{"compound": "BaCuSb", "space_group": "P-6m2", "method": "r2SCAN+rVV10", "Ba 5p PDOS per atom integrated over occupied states": 6.0, "occupied Ba 5p band centre relative to EF [eV]": -14.15, "Cu 3d PDOS per atom integrated over occupied states": 9.8, "occupied Cu 3d band centre relative to EF [eV]": -3.18, "Sb 5s PDOS per atom integrated over occupied states": 1.7, "occupied Sb 5s band centre relative to EF [eV]": -9.60}
{"compound": "SmCo(SeO3)2Cl", "space_group": "P-1", "measured": "volume 15.36 Å³/atom (diffraction)", "method": "r2SCAN+U", "cell volume per atom [Å³ per atom]": 15.4}
{"compound": "CuPO4", "space_group": "C2/c", "method": "HSE", "computed minimum vertical gap between the valence and conduction bands [eV]": 2.24, "computed band gap with SOC [eV]": 2.24}
{"compound": "Hf2ZnGe2", "space_group": "C2/m", "method": "r²SCAN", "mean atoms-in-molecules (AIM) charge on Hf [e]": 1.38, "mean atoms-in-molecules (AIM) charge on Zn [e]": -0.35, "mean atoms-in-molecules (AIM) charge on Ge [e]": -1.20}
{"compound": "Fr2KMo3F12", "space_group": "R-3m", "method": "r2SCAN+U", "Mo-site Vzz [×10²¹ V/m²]": -11.2, "η of the EFG at Mo": 0.26, "size of the Mo NMR quadrupolar coupling CQ [MHz]": 5.98, "highest pure quadrupole resonance frequency of molybdenum [MHz]": 1.77}
{"compound": "K3Er(SO4)3", "space_group": "Pc", "method": "HSE", "remark": "4f levels left out", "computed minimum vertical gap between the valence and conduction bands [eV]": 7.27}
{"compound": "La3CoTe", "space_group": "Pnma", "method": "r2SCAN+rVV10", "formation energy per atom [eV/atom]": -0.77}
{"compound": "Hf2Ni", "space_group": "I4/mcm", "method": "r²SCAN", "formation energy per atom [eV/atom]": -0.32}
{"compound": "DyRuGa3", "space_group": "Pm-3m", "method": "r²SCAN", "average atomic basin volume of dysprosium from Bader analysis [Å^3]": 15.8, "average atomic basin volume of ruthenium from Bader analysis [Å^3]": 19.7, "average atomic basin volume of gallium from Bader analysis [Å^3]": 17.0}
{"compound": "Pt14AgSb", "space_group": "Cmmm", "method": "r²SCAN", "L* (CIELAB colour)": 88, "CIELAB a*": 0.00, "CIELAB b*": 6, "chroma (C*ab)": 6}
{"compound": "CaMg2Bi2", "space_group": "P-3m1", "measured": "hole mass 0.46 m_e (single crystal, density-of-states mass from room-temperature Seebeck and Hall data)", "method": "HSE06 + SOC", "minimum electron effective mass m*e,min over all directions [m_e]": 0.20, "largest principal electron effective mass [m_e]": 0.62, "electron density-of-states effective mass [m_e]": 0.45, "Nc at 300 K [per cm³]": 7.5e+18, "hole effective mass [m_e]": 0.21, "mh* in the lightest direction [m_e]": 0.10}
{"compound": "Au4Sn2Bi3", "space_group": "C2/m", "method": "r2SCAN+rVV10", "formation energy per atom [eV/atom]": -0.02}
{"compound": "C24H18N6", "space_group": "P-1", "method": "r2SCAN+rVV10", "mean atoms-in-molecules (AIM) charge on C [e]": 0.26, "mean atoms-in-molecules (AIM) charge on H [e]": 0.11, "mean atoms-in-molecules (AIM) charge on N [e]": -1.36}
{"compound": "Ca2PuO6", "space_group": "Pnnm", "method": "r²SCAN", "average atomic basin volume of calcium from Bader analysis [Å^3]": 12.5, "average atomic basin volume of plutonium from Bader analysis [Å^3]": 12.6, "average atomic basin volume of oxygen from Bader analysis [Å^3]": 17.3}
{"compound": "Sr2RhAg", "space_group": "P2_1/m", "method": "r²SCAN", "reflectivity at 450 nm [%]": 48, "reflectivity at 550 nm [%]": 49, "reflectivity at 633 nm [%]": 50, "reflectivity at 650 nm [%]": 51}
{"compound": "WMoTeSe3", "space_group": "P3m1", "method": "r2SCAN+rVV10", "bulk modulus B [GPa]": 49}